formula; space group; system; experimental value; method; remark; volume per atom [Å3/atom]
Ti4C3N; Pm-3m; -1.6% biaxial strain in the (001) plane; -; PET-MAD-S 1.6 (machine-learned potential); -; 10
Sr3Nb2S7; C2/m; at 1 GPa; -; r2SCAN+rVV10; -; 23
M'-type TaYO4; -; -1.5% biaxial strain parallel to (001); unstrained TaYO4 (P2/c): volume 12.25 Å³/atom (diffraction); LDA; -; 12
SnPb2S3; I4/mmm; -; -; PET-MAD-S 1.6 (machine-learned potential); -; 26
Nb3ZrHfCN4; Imm2; -1% biaxial strain parallel to (001); -; GGA-PBE; -; 11
CoLiOSe; R3m; -; -; PET-OMat-S (machine-learned potential); -; 13
ZnO; F-43m; -1.5% biaxial strain parallel to (111); unstrained ZnO (P63mc): volume 11.90 Å³/atom (298 K, diffraction); GGA-PBE; -; 12
Zn6CdSe3Te4; R3m; -; -; Stillinger-Weber (force field); -; 27
WSeTe; P6_3mc; -; -; PBE+D3(BJ); -; 22
Ba2ZrTiO6; P4/mmm; -0.75% biaxial strain in the (001) plane; -; GGA-PBE; -; 14
rock-salt CsI; -; +3% biaxial strain parallel to (001); unstrained CsI (Pm-3m): volume 47.62 Å³/atom (diffraction); r²SCAN; -; 62
RuRh2CoAl4; P4mm; -0.75% biaxial strain in the (001) plane; -; MACE-MPA-0 (machine-learned potential); -; 13
PbBi; P4/mmm; -; -; GGA-PBE; -; 32
SrCaTi2O6; I-42m; -; -; GGA-PBE; -; 12
Hg2MnF6; P4_2/mnm; -; -; PBE+U; -; 16
Al3Ga2BAs6; P3m1; -; -; PET-OMAD-S (machine-learned potential); -; 21
Pb2MgS2Se; Imm2; -4.5% biaxial strain parallel to (001); -; GGA-PBEsol; -; 23
L1₀-ordered AgAu; -; uniaxial [100] strain of -3%; -; MACE-MPA-0 (machine-learned potential); -; 18
InScN2; P4/mmm; -; -; LDA; -; 12
Ni3Sb; Pm-3m; -; Ni3Sb (Pmmn): volume 13.02 Å³/atom (diffraction); GGA-PBE; -; 13
PdPtGeSi; Pmn2_1; -; -; MACE-MPA-0 (machine-learned potential); -; 16
VAl2Co3O8; R-3m; -; -; PBE+U; -; 10
Sn4CdS2Te3; I4mm; -; -; GGA-PBEsol; -; 28
PbGeH8; Amm2; -; -; GGA-PBE; doubtful: it relaxed to a cell whose proportions differ from the given one's by over 8%; 11
LiPtCu; Imma; -; -; LAK; -; 16
GeSi2; P-3m1; -; -; LDA; -; 20
Al2GaAs3; Cmcm; pressure: 4 GPa; -; GGA-PBE; -; 22
InNiCoZr2; Cmmm; -; -; PET-OMat-S (machine-learned potential); -; 17
PtCr3; P6_3/mmc; -; PtCr3 (Pm-3n): volume 13.08 Å³/atom (diffraction); PET-OMat-S (machine-learned potential); -; 13
Ru3PrB2; P6/mmm; -1% biaxial strain parallel to (0001); unstrained Ru3PrB2 (P6/mmm): volume 13.38 Å³/atom (diffraction); GGA-PBEsol; -; 13
YAl2GaN4; Cmmm; +3% biaxial strain in the (010) plane; -; GGA-PBE; -; 11
cubic ZrSrO3; Pm-3m; -; ZrSrO3 (Pnma): volume 13.79 Å³/atom (diffraction); LDA; -; 14